Compound, Symmetry, Case, Functional, Remark, Result, lab value
Ge2Sb2Se5, "Cm, No. 8", -, PET-MAD-S 1.6 (machine-learned potential), -, average volume per atom 27.0 Å³/atom, -
InBNSb, "R3m, No. 160", -, PET-MAD-S 1.6 (machine-learned potential), -, elastic stiffness c44 12.14 GPa, -
Nb3SnS6Se2, "Pm, No. 6", -, PBE+D3(BJ), -, average volume per atom 20.4 Å³/atom, -
WReS3Te, "P3m1, No. 156", -, PBE+D3(BJ), -, E_f -0.40 eV/atom, -
TiNbSi2, "Pmm2, No. 25", -, DFT (PBE), -, calculated energy band gap 0.00 eV, -
BaCrO2, P4/mmm, -3% biaxial strain in the (001) plane, PET-OMat-S (machine-learned potential), doubtful: it relaxed to a cell whose proportions differ from the given one's by over 8%, "strain energy per atom 25.22 meV atom⁻¹; average in-plane normal stress (+ tensile, − compressive) -8.464 GPa", -
alpha-Mg2SiO4, -, -, DFT (PBEsol), -, minimum optical phonon frequency ω_min at the Γ point (imaginary modes negative) 98.87 1/cm; mean high-frequency relative permittivity 2.870; long-wavelength index of refraction (isotropic average) 1.694, "refractive index 1.66 (forsterite, at 589 nm)"
RbCuTiN2, "P-4m2, No. 115", +0.75% uniaxial strain along [001], DFT (PBEsol), -, a 3.561 angstrom; unit cell dimension c 6.468 angstrom; density 4.553 g/cm3; mean nearest-neighbour (NN) spacing 2.190 angstrom; smallest first-neighbour distance of copper 2.011 angstrom; longest center-to-vertex distance in the Cu coordination polyhedron 2.011 angstrom, -
scheelite SrWO4, -, at 2 GPa, HSE06 hybrid DFT, -, calculated energy band gap 5.85 eV, -
AlGa2P3, Imm2, at 8 GPa, PET-OMat-S (machine-learned potential), -, Voigt–Reuss–Hill shear modulus 49.63 GPa; Hill-averaged Young's modulus 129.5 GPa; Poisson's ratio (Hill) 0.305; v_L (polycrystal) 6.865 km/s; polycrystalline transverse sound velocity 3.639 km/s; elastic Debye temperature θ_D 452.6 K, -
Zn2PBr, "P-6m2, No. 187", -, HSE03, -, calculated energy band gap 0.00 eV, -
BaAl2TiO6, "R32, No. 155", -, SevenNet-l3i5 (machine-learned potential), -, E_f -2.66 eV/atom, -
CuCo4AlSe8, "F-43m, No. 216", -, PBE0, -, calculated energy band gap 1.79 eV, -
ordered In0.75Ga0.25P, "Cm, No. 8", -, HSE06@PBE, -, calculated energy band gap 1.15 eV, "In0.75Ga0.25P (P63mc): band gap 1.6 eV (nanostructure, 10 K, photoluminescence assigned to band-to-band emission)"
Y2GaN3, "I4/mmm, No. 139", -, r2SCAN meta-GGA, -, elastic stiffness c13 109.7 GPa; elastic stiffness c33 301.4 GPa; elastic stiffness c44 117.0 GPa; Poisson's ratio (Hill) 0.224; v_L (polycrystal) 7.158 km/s; polycrystalline transverse sound velocity 4.271 km/s, -
sphalerite (ZnS), -, +1.5% biaxial strain in the (110) plane, DFT (PBEsol), -, minimum optical phonon frequency ω_min at the Γ point (imaginary modes negative) 266.7 1/cm; mean high-frequency relative permittivity 6.082; long-wavelength index of refraction (isotropic average) 2.466, "unstrained ZnS (cubic, F-43m): refractive index 2.35 (at 633 nm, bulk); unstrained ZnS (sphalerite, F-43m): electronic permittivity 5.2"
Pt3IrAl4, "R3, No. 146", -, DFT (PBE), -, N(E) within ~0.2 eV of E_F 0.458 states/eV per atom, -
HfZr3O8, R-3m, -, SevenNet-0 (machine-learned potential), without LO-TO splitting, highest-frequency Γ mode without LO–TO splitting 600 1/cm, -
Cu, "Fm-3m, No. 225", +0.8% uniaxial strain along [111], EAM (force field), -, average volume per atom 11.9 Å³/atom, unstrained Cu (Fm-3m): volume 11.50 Å³/atom (diffraction)
ordered Hg0.375Zn0.625S, "P3m1, No. 156", +2% biaxial strain in the (0001) plane, Stillinger-Weber (force field), -, average volume per atom 22.1 Å³/atom, -
MgZn2SSe2, "P-3m1, No. 164", -, DFT (PBE), -, elastic stiffness c44 35.00 GPa; Poisson's ratio (Hill) 0.282; v_L (polycrystal) 4.874 km/s; polycrystalline transverse sound velocity 2.686 km/s; elastic Debye temperature θ_D 334.3 K, -
Cd3PBi, Cmme, at 0.5 GPa, DFT (PBEsol), -, average volume per atom 25.5 Å³/atom, -
MgZnTe2, P3m1, on the lattice of CdZnTe2, DFT (PBE), -, calculated energy band gap 1.20 eV, -
NiAg3, I4/mmm, -, r2SCAN meta-GGA, -, average volume per atom 15.5 Å³/atom, -